Calculated properties

We ran DFT-PBEsol on the Pt-Cu-Ni compound PtCuNi in F-43m and found that its total magnetic moment per atom is 0.3 μB per atom.
When the Mn-Co-Pt-Ni compound MnCoPtNi in Pmmm (-2.25% biaxial (100) strain at constant perpendicular cell length) is calculated with DFT-PBEsol (remark: doubtful), the total magnetic moment per atom is 1.0 μB per atom.
When L10 PtCo is calculated with DFT-PBEsol, the total magnetic moment per atom is 1.1 μB per atom. In experiments on it, the net moment is 1.2 μB/atom.
When the Co-Ni-Cu compound CoNiCu in I4mm is calculated with DFT-PBE, the total magnetic moment per atom is 0.7 μB per atom.
We ran DFT-PBEsol on TiSi2C2Sn in P3m1 and found that its total magnetic moment per atom is 0.1 μB per atom.
When face-centered cubic cobalt (ferromagnetic configuration) is calculated with PW91, the total magnetic moment per atom is 1.7 μB per atom. Experiment gives Co (β, Fm-3m) a saturation moment per atom of 1.751 μB.
When beta-manganese dioxide in P4<sub>2</sub>/mnm is calculated with optB86b-vdW (remark: not the ground state), the total magnetic moment per atom is 1.0 μB per atom.
When MgNi<sub>3</sub>O<sub>4</sub> (magnesium nickel oxide) in R-3m (-2.4% biaxial strain parallel to (11-20)) is calculated with DFT-PBEsol, the total magnetic moment per atom is 0.0 μB per atom.
We ran PBE+U on Co<sub>2</sub>Ca<sub>3</sub>Si<sub>4</sub>O<sub>14</sub> in Cm and found that its total magnetic moment per atom is 0.0 μB per atom.
When Ba<sub>2</sub>FeNbO<sub>6</sub> (barium iron niobate) in P4/mmm is calculated with DFT-r2SCAN (remark: not the ground state), the total magnetic moment per atom is 0.5 μB per atom.
We ran DFT-r2SCAN on CuZnFe<sub>4</sub>O<sub>8</sub> (copper zinc iron oxide) in R3m and found that its total magnetic moment per atom is 0.8 μB per atom. In the lab, Cu0.5Zn0.5Fe2O4 (alloy, Fd-3m) shows a saturation moment per atom of 0.671 μB.
We ran LDA+U on VTeF<sub>2</sub> in P4/mmm (fixed TaTeF<sub>2</sub> cell) and found that its total magnetic moment per atom is 0.4 μB per atom.
When L12 Fe<sub>3</sub>Ge is calculated with PW91, the total magnetic moment per atom is 1.6 μB per atom. Measurements on it find a saturation moment per atom of 1.65 μB (cubic L1_2 (ε1), 0 K).
We ran DFT-PBEsol on L10 PdMn (shear strain of +3% between the [100] and [001] directions) and found that its total magnetic moment per atom is 0.0 μB per atom.
We ran AM05 on Mn3Ge in P63/mmc and found that its total magnetic moment per atom is 1.0 μB per atom. Measurements on Mn3Ge (D0_22, I4/mmm) find a saturation moment per atom of 0.23 μB (298 K, composition Mn3.4Ge).
We ran MS2 on rhombohedral lanthanum ferrite in R-3c (at p = 6 GPa) and found that its total magnetic moment per atom is 0.0 μB per atom. As measured, LaFeO3 (orthorhombic perovskite, Pnma) at ambient pressure has a saturation moment per atom of 0.0088 μB (single crystal, in a saturating field, weak ferromagnetic moment of canted antiferromagnet, bulk).
When FeSi in P6/mmm is calculated with DFT-r2SCAN, the total magnetic moment per atom is 0.7 μB per atom. Experiment gives FeSi (phase not stated) a saturation moment per atom of 0.1 μB (5 K, disordered alloy, per Fe atom, magnetisation measurements).
When Ba2AsVO6 in Pm (on the lattice of Ba2SbVO6) is calculated with DFT-PBE (remark: doubtful: the k-mesh, or the interpolation on it, may be too coarse), the total magnetic moment per atom is 0.1 μB per atom.
We ran PBE+D3(BJ) on VWS₂Se₂ in P6̄m2 and found that its total magnetic moment per atom is 0.1 μB per atom.
We ran DFT-r2SCAN on HgP2Cr2O8 in Fddd and found that its total magnetic moment per atom is 0.0 μB per atom.
When LiFe6Ga4 in R-3m (-4.5% biaxial strain in the (0001) plane, other dimensions held) is calculated with PW91, the total magnetic moment per atom is 1.0 μB per atom.
When CrTaO<sub>4</sub> (chromium tantalate) in Pmn2<sub>1</sub> (ferromagnetic configuration) is calculated with r2SCANh, the total magnetic moment per atom is 0.5 μB per atom.
We ran LDA (VWN) on the Co-Ni-Cu compound CoNi<sub>2</sub>Cu<sub>3</sub> in Pmmm and found that its total magnetic moment per atom is 0.4 μB per atom.
We ran DFT (LDA) on the Mn-Fe-Co-Ni compound MnFe<sub>3</sub>Co<sub>2</sub>Ni<sub>2</sub> in Fmmm and found that its total magnetic moment per atom is 2.0 μB per atom.
When Lu<sub>3</sub>Al<sub>5</sub>VO<sub>14</sub> (lutetium aluminum vanadium oxide) in P321 is calculated with DFT-r2SCAN, the total magnetic moment per atom is 0.0 μB per atom.
When RbAgNiF<sub>5</sub> (rubidium silver nickel fluoride) in Imma is calculated with DFT-r2SCAN, the total magnetic moment per atom is 0.1 μB per atom.
When the Pt-Co-Ni-Al compound PtCoNiAl in P4mm (fixed TiCoNiAl cell) is calculated with DFT-PBE, the total magnetic moment per atom is 0.4 μB per atom.
We ran DFT-PBEsol on CoFe<sub>3</sub>B<sub>4</sub> (cobalt iron boride) in Pm (-1.2% biaxial strain parallel to (010)) and found that its total magnetic moment per atom is 0.4 μB per atom.
When Ti3Cr2N5 in C2/m (+1.6% biaxial strain in the (010) plane, other dimensions held) is calculated with DFT-PBEsol, the total magnetic moment per atom is 0.4 μB per atom.
We ran DFT-PBE on ZrCr2N3 in Immm and found that its total magnetic moment per atom is 0.9 μB per atom.
We ran DFT (LDA) on NdZn2Si2 in I4/mmm and found that its total magnetic moment per atom is 0.7 μB per atom.
When tetragonal perovskite VPbO<sub>3</sub> (ferromagnetic (100) planes stacked antiferromagnetically) is calculated with optB86b-vdW, the total magnetic moment per atom is 0.0 μB per atom.